{"compound": "hexagonal tungsten phosphide", "space_group": "P6_3/mmc", "method": "PET-OMat-S (machine-learned potential)", "E − E(WC-type) [meV per atom]": 97.61}
{"compound": "tetragonal Sr2AgInO4", "space_group": "P4/mmm", "method": "PBE", "atomic volume [Å³ per atom]": 18.1}
{"compound": "Co5CrO8", "space_group": "R-3m", "method": "PBE+U", "enthalpy of formation [eV atom⁻¹]": -1.57}
{"compound": "trigonal TaSi4C5", "space_group": "P3m1", "method": "GFN1-xTB (tight binding)", "K_0 [GPa]": 184}
{"compound": "orthorhombic HfTiGe2", "space_group": "Pmma", "system": "+1.5% (001) biaxial strain", "method": "PBE", "length of lattice vector a [Å]": 7.730, "lattice constant b [Å]": 3.891, "length of lattice vector c [Å]": 4.746, "D_calc [g/cc]": 8.645, "average distance from each atom to its closest neighbor [Å]": 2.743, "minimum first-shell distance around Hf [Å]": 2.743}
{"compound": "WS2", "system": "sheet, +3% uniaxial strain along a shortest lattice vector", "method": "rSCAN", "calculated band gap [eV]": 1.60}
{"compound": "Mg3SeTe2", "space_group": "Imm2", "system": "+2.25% biaxial strain in the (010) plane", "method": "CHGNet 0.3.0 (machine-learned potential)", "frequency of the lowest Γ-point optical mode (negative values denote imaginary frequencies) [cm⁻¹]": 40.73}
{"compound": "W4S5Se3", "space_group": "Pm", "system": "Pm order with 55% unlike pairs", "method": "PBE+D3(BJ)", "D_calc [g/cc]": 8.538, "average distance from each atom to its closest neighbor [Å]": 2.437, "length of lattice vector a [Å]": 5.534, "lattice constant b [Å]": 3.201, "length of lattice vector c [Å]": 12.44, "angle β between the conventional lattice vectors a and c [°]": 90.49}
{"compound": "tetragonal Ba3ZrSn2O9", "space_group": "P4/mmm", "system": "-1.2% (001) biaxial strain", "method": "rigid-ion Morse (force field)", "strain energy per atom [meV per atom]": 4.616, "mean biaxial stress (tension positive) [GPa]": -4.404}
{"compound": "tetragonal Be2RuPt", "space_group": "P4/mmm", "system": "pressure: 2 GPa", "method": "PBE", "calculated band gap [eV]": 0.00}
{"compound": "tetragonal FeGa2Te4", "space_group": "P-42m", "method": "r2SCAN+rVV10", "magnetic moment per atom [μB per atom]": 0.00}
{"compound": "B1 silver chloride", "system": "-1.6% [001] uniaxial strain", "method": "PBE", "static dielectric constant": 15.6, "experiment": "unstrained AgCl (Fm-3m): static permittivity 11.15 (298 K)"}
{"compound": "tetragonal Hf3NbO8", "space_group": "P-4m2", "method": "PBE", "density of electronic states g(E) within roughly 0.4 eV on either side of the Fermi level [states/eV per atom]": 0.260}
{"compound": "orthorhombic titanium dioxide", "space_group": "Pnma", "system": "(001) biaxial strain, ε_∥ = +3%, ε_⊥ = 0", "method": "GFN1-xTB (tight binding)", "remark": "doubtful: it relaxed to a cell whose proportions differ from the given one's by over 8%", "calculated band gap [eV]": 2.06, "experiment": "unstrained TiO2 (phase not stated): band gap 3.2 eV (pure)"}
{"compound": "tetragonal Ta2MoC3", "space_group": "I4/mmm", "system": "-2% [100] uniaxial strain", "method": "PBE", "density of electronic states g(E) within roughly 0.2 eV on either side of the Fermi level [states/eV per atom]": 0.378, "strain energy per atom [meV per atom]": 6.722, "uniaxial stress (+ tensile, − compressive) [GPa]": -9.928}
{"compound": "trigonal SnPd4Te5Se5", "space_group": "P3m1", "system": "uniaxial [1-100] strain of -2.25%, laterally clamped", "method": "r2SCAN+rVV10", "density of electronic states g(E) within roughly 0.4 eV on either side of the Fermi level [states/eV per atom]": 0.448, "strain energy per atom [meV per atom]": 4.268, "uniaxial stress (+ tensile, − compressive) [GPa]": -2.682}
{"compound": "WSSe", "system": "sheet, +1% biaxial strain in its plane", "method": "r²SCAN", "directionally averaged hole effective mass (harmonic mean) [m0]": 2.108, "strain energy per atom [meV per atom]": 3.093, "mean normal membrane stress (tension positive) [N/m]": 1.663}
{"compound": "tetragonal ScAlN2", "space_group": "P4/mmm", "method": "r²SCAN", "atomic volume [Å³ per atom]": 10.0}
{"compound": "orthorhombic Mo5Ni", "space_group": "Cmmm", "system": "pressure: 7.5 GPa", "method": "PET-OMat-S (machine-learned potential)", "atomic volume [Å³ per atom]": 14.6}
{"compound": "orthorhombic Ti4CN3", "space_group": "Pmmm", "system": "pressure: 6 GPa", "method": "MACE-MPA-0 (machine-learned potential)", "atomic volume [Å³ per atom]": 9.5}
{"compound": "orthorhombic AgAuS", "space_group": "Fddd", "method": "PBE+D3(BJ)", "atomic volume [Å³ per atom]": 20.6}
{"compound": "rhombohedral InAlPSb", "space_group": "R3m", "method": "rVV10", "density of electronic states g(E) within roughly 0.2 eV on either side of the Fermi level [states/eV per atom]": 0.073}
{"compound": "tetragonal K2CdSiSe4", "space_group": "I-4", "system": "uniaxial [110] strain of +1.5%, laterally clamped", "method": "PBE", "remark": "without LO-TO splitting", "highest Γ-point phonon frequency [cm⁻¹]": 389}
{"compound": "orthorhombic CdGeO2Br2", "space_group": "Pmm2", "method": "PBE+D3(BJ)", "calculated band gap [eV]": 0.00}
{"compound": "tetragonal Si2CGe", "space_group": "P-4m2", "system": "-2% (001) biaxial strain", "method": "PBE", "atomic volume [Å³ per atom]": 15.0}
{"compound": "NbMnSi", "space_group": "P-62m", "system": "+3% biaxial strain in the (0001) plane", "method": "WC", "magnetic moment per atom [μB per atom]": 0.20}
{"compound": "antifluorite magnesium stannide", "method": "PBE", "Voigt–Reuss–Hill shear modulus [GPa]": 25.69, "E_Hill [GPa]": 63.70, "C11 [GPa]": 69.45, "C12 [GPa]": 26.48, "C44 [GPa]": 28.95, "VRH Poisson's ratio": 0.240, "experiment": "shear modulus 34.2 GPa (single crystal, isotropic average of measured single-crystal elastic constants), C11 82.4 GPa (sound velocities), C12 20.8 GPa (300 K), C44 36.6 GPa (sound velocities)"}
{"compound": "trigonal Hf2NbO6", "space_group": "P-3m1", "method": "MACE-MPA-0 (machine-learned potential)", "atomic volume [Å³ per atom]": 10.8}
{"compound": "hexagonal La2MoN2O2", "space_group": "P-6m2", "method": "PET-OMat-S (machine-learned potential)", "atomic volume [Å³ per atom]": 15.7}
{"compound": "orthorhombic Mg2H2SiO5", "space_group": "Imm2", "method": "PBEsol", "directionally averaged hole effective mass (harmonic mean) [m0]": 5.138}
{"compound": "rhombohedral AgCu3Ni2Sn2", "space_group": "R3m", "method": "PBE", "density of electronic states g(E) within roughly 0.2 eV on either side of the Fermi level [states/eV per atom]": 0.414}
{"compound": "rhombohedral VNbSi2", "space_group": "R-3m", "method": "r²SCAN", "atomic volume [Å³ per atom]": 15.6}